Calculated properties

cubic perovskite potassium magnesium fluoride
functional: PET-OMAD-S (machine-learned potential)
remark: without LO-TO splitting
highest Γ-point phonon frequency: 469 1/cm
measured: highest zone-centre phonon 498 cm⁻¹ (cubic perovskite, highest of three infrared-active f1u modes, infrared absorption)

InGa2Sb3 (space group I-4m2)
functional: PBE
remark: without LO-TO splitting
highest Γ-point phonon frequency: 203 1/cm

GeC (space group R-3m), +1.2% uniaxial strain along [0001]
functional: RPBE
calculated direct gap E_g,dir: 1.617 eV

CsCl-type InRh (space group #221)
functional: PBEsol
remark: without LO-TO splitting
highest Γ-point phonon frequency: 179 1/cm

alpha-GeTe (space group R3m), +2.4% biaxial strain in the (0001) plane
functional: PET-OMAD-S (machine-learned potential)
atomic volume: 27 Å3/atom
measured: unstrained GeTe (Fm-3m): volume 27.16 Å³/atom (diffraction)

hcp Cd (space group P63/mmc)
functional: PBEsol
atomic volume: 21 Å3/atom
measured: volume 21.59 Å³/atom (diffraction)

antifluorite lithium sulfide (space group #225), at a pressure of 15 GPa
functional: PET-OMAD-S (machine-learned potential)
G_H: 49.02 GPa
polycrystalline Young's modulus (Hill): 123.7 GPa
C11: 143.6 GPa
C12: 58.21 GPa
C44: 53.74 GPa
Poisson's ratio (Voigt–Reuss–Hill average): 0.262

alpha-lithium antimonide
functional: PBEsol
calculated direct gap E_g,dir: 1.836 eV
measured: Li3Sb (Fm-3m): smallest direct gap 3.1 eV (film, optical)

InAl3Sb4 (space group R3m)
functional: LDA
remark: doubtful
electron effective mass m*: 0.19 m₀

CaB6 (space group Pm-3m)
functional: r2SCAN
atomic volume: 10 Å3/atom
measured: volume 10.17 Å³/atom (diffraction)

CHfNTi (space group #123)
functional: PBE+SOC
DOS within ~0.2 eV of E_F: 0.286 states/eV per atom
average band velocity magnitude at E_F: 6.811 10⁵ m/s

zinc-blende beryllium sulfide, at a pressure of 12 GPa
functional: PET-OMAD-S (machine-learned potential)
average κ_L at 300 K: 343.6 W m-1 K-1
Tr(κ_L)/3 at 300 K with zero isotopic mass variance: 399.0 W m-1 K-1

GeSSeSn (space group #160)
functional: rSCAN
calculated energy gap: 0.5 eV

Al2GaPSb2 (space group #8)
functional: PET-MAD-S 1.6 (machine-learned potential)
bulk modulus B: 59 GPa

zinc-blende cadmium selenide, biaxially strained by -1% in the (001) plane
functional: HSEsol
calculated energy gap: 1.4 eV
measured: unstrained CdSe (sphalerite, F-43m): band gap 1.7 eV (300 K, direct)

oldhamite (calcium sulfide)
functional: PET-OMat-S (machine-learned potential)
average κ_L at 300 K: 22.98 W m-1 K-1
Tr(κ_L)/3 at 300 K with zero isotopic mass variance: 24.63 W m-1 K-1